Simulation summary

ScTaO4 (No. 7) / PBE (remark: doubtful: it includes the strain energy of another functional's geometry) / formation energy -3.21 eV per atom
cubic perovskite PbSnO3 (Pm-3m) / CHGNet 0.3.0 (machine-learned potential) / volume 14.1 Å³ per atom; vs observed: PbSnO3 (Fd-3m): volume = 15.39 Å³/atom (diffraction)
Ta2WCo9 (No. 160), +0.75% axial strain in the [0001] direction / PBEsol / lattice constant a 5.060 Å / lattice constant c 18.56 Å / density 13.03 g/cm³ / mean distance to the nearest neighbour 2.453 Å / shortest distance from Ta to its first shell of neighbours 2.530 Å / longest distance from Ta to its first shell of neighbours 2.595 Å
ordered In0.5Ga0.5Sb (No. 156) / PBEsol / density 5.632 g/cm³ / mean distance to the nearest neighbour 2.697 Å / lattice constant a 4.452 Å / lattice constant c 7.353 Å / mean distance from the Sb site to its 4 nearest neighbours 2.738 Å
LiBr (No. 225), lattice parameters set to LiCl values / PBE / electron effective mass 0.33 electron masses
ordered Ta0.25Nb0.75P (No. 5), -1% axial strain in the [100] direction / PBEsol / energy relative to the unstrained cell 1.907 meV/atom / uniaxial stress, positive in tension -3.904 GPa
NaAuC2N2 (No. 148) / PBEsol (remark: doubtful) / hole mass (harmonic mean over directions) 0.322 m_e
Si2GeO6 (No. 21), (010) in-plane biaxial strain of -2% / LDA / volume 14.3 Å³ per atom
FeCl2 (C2/m) / r²SCAN+rVV10 (remark: not the ground state; doubtful) / density of states within about 0.4 eV of the Fermi level 0.744 states/eV per atom
Cs2AgYF6 (P4/mmm), P4/mmm order with 33% unlike pairs / PBE / volume 21.8 Å³ per atom
hexagonal Na3Sb, (0001) in-plane biaxial strain of -0.75% / PBEsol / volume 28.3 Å³ per atom; vs observed: unstrained Na3Sb (P63/mmc): volume = 29.48 Å³/atom (diffraction)
infinite-layer CaFeO2 (No. 123), lattice parameters set to CaCuO2 values / SCAN / magnetic moment 0.89 μB per atom
Pb2BiVO6 (No. 123) / LDA (remark: not the ground state) / magnetic moment 0.10 μB per atom
Ga3N2Sb (No. 156) / rev-vdW-DF2 (remark: doubtful: the k-mesh, or the interpolation on it, may be too coarse) / density of states within about 0.2 eV of the Fermi level 0.187 states/eV per atom
ordered InP0.4As0.4Sb0.2 (No. 44) / r2SCAN / theoretical band gap 0.23 eV
ordered Sc0.5Al0.5N (No. 123) / PBEsol (remark: without LO-TO splitting) / highest zone-center phonon 630 cm⁻¹
CdPSe3 (No. 148), biaxially strained by +2% in the (0001) plane, cell otherwise fixed / r²SCAN+D3(BJ) / energy relative to the unstrained cell 6.388 meV/atom / mean in-plane stress, positive in tension 2.158 GPa
ordered Sn0.5Ge0.5S0.5Se0.5 (No. 6) / HSE06@PBE / theoretical band gap 1.13 eV
trigonal Te, +1.5% axial strain in the [1-100] direction / r²SCAN+D3(BJ) / volume 34.1 Å³ per atom; vs observed: unstrained Te (P3221): volume = 33.77 Å³/atom (diffraction)
Y2Sc2Al3N7 (No. 166) / PBEsol (remark: doubtful: it includes the strain energy of another functional's geometry) / formation energy -1.55 eV per atom
MnHg2Sn2 (No. 69) / MACE-MPA-0 (machine-learned potential) / bulk modulus 44 GPa
wurtzite ZnO (No. 186) / PBE / volume 12.5 Å³ per atom; vs observed: volume = 11.80 Å³/atom (diffraction)
4H-SiC (P63mc) / PET-OMat-S (machine-learned potential) / formation energy -0.26 eV per atom; vs observed: formation enthalpy = -66.6 kJ/mol (4H)
B20 CoGe (No. 198), pressure: 20 GPa / r2SCAN (remark: without LO-TO splitting) / highest zone-center phonon 346 cm⁻¹
Ca2SnO4 (No. 55) / rigid-ion Morse (force field) / volume 13.2 Å³ per atom; vs observed: volume = 13.02 Å³/atom (diffraction)
ordered Sn0.25Ge0.75 (No. 186) / PBEsol (remark: without LO-TO splitting) / highest zone-center phonon 257 cm⁻¹
Co3Al2VO8 (No. 166) / PBE+U / largest spin moment on one atom 2.710 μB
BaSeS (No. 9) / MACE-MPA-0 (machine-learned potential) / shear modulus (Hill average) 10.97 GPa / Young's modulus (Hill average) 29.41 GPa
GaAl5N6 (Cm) / PBEsol / theoretical band gap 3.50 eV
Ti3VO8 (No. 65), (001) in-plane biaxial strain of +2.4% / WC / magnetic moment 0.08 μB per atom
spinel CuCrTiS4 (No. 74) / PBEsol / density of states within about 0.4 eV of the Fermi level 0.322 states/eV per atom / spin polarisation near the Fermi level 30.52 % / largest spin moment on one atom 2.660 μB
Hf2Al3C4 (P63/mmc), +1.8% shear strain between [0001] and [1-100] / MACE-MPA-0 (machine-learned potential) / energy relative to the unstrained cell 1.589 meV/atom / shear stress 2.382 GPa